Simulation summary

compound, symmetry, case, lab value, functional, remark, result
Ge1 Hf3, P1, "Al substitutional on Ge, 1 in every 8 substituted", -, r2SCAN, -, substitutional energy 1.4 eV
Cu3 Hf1 Zr1, Cmcm, -, -, PBEsol, -, calculated Eg 0.0 eV
Cu1 Hf6 Zn5, Immm, "(001)-oriented surface, 13.8 Å thick layer", -, r2SCAN, -, work function 4.4 eV
pyrite-type PdSe2, -, "(010)-oriented surface, 6.0 Å thick layer", -, HSE12, doubtful: it includes the strain energy of another functional's geometry, γ_surf -0.2 J/m^2
CaPt3B, P-6m2, "N substituting for B, 1 in 6", -, r2SCAN, -, density of states N(E) averaged over approximately EF ± 0.4 eV 0.284 states/eV per atom
Ag25 Ge2, I4/mmm, mid pair, -, r2SCAN, doubtful, density of states N(E) averaged over approximately EF ± 0.4 eV 0.249 states/eV per atom; pair binding energy (negative = bound) 0.148 eV
Co5 Fe1 Pt6, P4/mmm, -, -, PBEsol, -, bulk modulus B 250 GPa
Ni1 Ru3, P-6m2, "(11-20)-oriented surface, 6.7 Å thick layer", -, EV93, -, calculated Eg 0.0 eV
La3Co, Pnma, "(001) surface, 9.7 Å film", -, r2SCAN, -, work function 2.4 eV
Ge4 Sn1, C2/m, "neutral Ge-site vacancy (site 4 of 4), supercell size: 30 atoms, chemical potential limit: Sn-rich", -, optB88-vdW, doubtful: it includes the strain energy of another functional's geometry, E_form 1.7 eV
Bi2 Pb1 Se3 Te1, P2/m, -, -, GFN1-xTB (tight binding), -, shear sound speed (polycrystalline) 1.603 km s⁻¹; Debye characteristic temperature from elastic data 178.6 K
Cu1 Hf1 Pd1, I4mm, "(110)-oriented surface, 9.5 Å thick layer", -, HISS, -, work function 4.4 eV
famatinite (Cu3SbS4), -, "Ni substitutional on Cu (site 1 of 2), 1 in every 12 substituted", -, r2SCAN, -, a-axis lattice constant 5.376 Å; c-axis length 10.68 Å; average distance from the dopant site to its 4 nearest neighbors 2.173 Å; ΔV_atom/V_atom -0.361 %
Mg2 O4 Si1, P-3m1, "Au substitutional on Si, 1 in every 6 substituted", "undoped Mg2 O4 Si1 (forsterite, Pnma): band gap = 8.8 eV (298 K, approximate value)", RS-DDH, doubtful, calculated largest eigenvalue gap in the neighborhood of the Fermi level 4.578 eV
Ca2 Ge3 In1 Ir4, C222, "Cu substitutional on Ge (5-fold site), 1 in every 9 substituted", -, HISS, "doubtful: the cells may differ in a second way, such as a distortion that only some of them made, so their differences needn't come from the stated change", density of states N(E) averaged over approximately EF ± 0.4 eV 0.271 states/eV per atom
HgO, P3221, "Co substituting for Hg, 16.7% Co", undoped HgO (Pnma): band gap = 2.2 eV (at an unstated temperature), HSE06, -, calculated largest eigenvalue gap in the neighborhood of the Fermi level 1.575 eV; calculated ε(lowest unoccupied) − ε(highest occupied) 1.575 eV; total spin magnetic moment of the cell 3 μB; highest spin moment of any atom 2.696 μB
Ti5Al2C2N, R-3m, "neutral Al vacancy, 40-atom cell, from the pure elements", -, PBEsol, -, E_form 3.1 eV
La4CoBi2, I4/mmm, "(100) surface, 5.0 Å film", -, PBEsol, -, work function 2.8 eV
Ge1 O8 Sn2 Zn2, C2/m, -, -, PBEsol, -, volume per atom 13 Å^3/atom
Ba1 Na1 O6 Ta2, Cmmm, "neutral Ta-site vacancy, 30-atom host supercell", -, r2SCAN, -, "avg. 1NN radial relaxation around the defect (+ outward, − inward) 0.157 Å; largest atomic shift in the host crystal 0.743 Å"
Ta2RuPt, C2/m, "(001) surface, 14.5 Å film", -, HSE06, -, density of states N(E) averaged over approximately EF ± 0.2 eV 0.577 states/eV per atom
Mg1 Sb4 Sr4 Zn1, Cm, -, -, r2SCAN, -, volume per atom 33 Å^3/atom
Mg2OS, Pmmn, "neutral Mg interstitial, 32-atom cell, from the pure elements", -, LAK, doubtful: it includes the strain energy of another functional's geometry, E_form 6.5 eV
Cd3 S4 Se2 Zn3, P1, "neutral Cd-site vacancy (next to 2 S and 2 Se), 36-atom supercell, referenced to the pure elements", -, PBEsol, doubtful, E_form 3.5 eV